Simulation summary

Compound	Space group	Method	Atomic volume [Å3/atom]	lab value
arsenic trisulfide	C2/m	r²SCAN+D3(BJ)	22	As2S3 (P21/c): volume 23.38 Å³/atom (diffraction)
SnGe3O8	C2/m	GGA-PBE	10	-
beryllium copper oxide Be3CuO4	Amm2	GGA-PBE	8	-
TiWCP	R3m	GGA-PBEsol	12	-